{"formula": "Cl3F", "sg": "Cmc21", "case": "at 2 GPa", "xc": "HSE06+D3", "lattice parameter a [Å]": 6.396, "lattice parameter b [Å]": 7.931, "unit cell dimension c [Å]": 7.110, "D_calc [g/cm^3]": 2.309, "average nearest-neighbor distance [Å]": 1.816, "shortest Cl–X distance (X in the first shell) [Å]": 1.666}
{"formula": "CsCl-type LaAg", "sg": "Pm-3m", "xc": "optB88-vdW", "volume [Å³ per atom]": 28, "measured": "volume = 26.58 Å³/atom (diffraction)"}
{"formula": "chalcopyrite CuAlSe2", "sg": "I-42d", "case": "+1% biaxial strain in the (100) plane", "xc": "PBEsol", "volume [Å³ per atom]": 21, "measured": "unstrained CuAlSe2 (I-42d): volume = 21.54 Å³/atom (diffraction)"}
{"formula": "ZnTiPt6", "sg": "P4/mmm", "xc": "HSE06", "volume [Å³ per atom]": 15}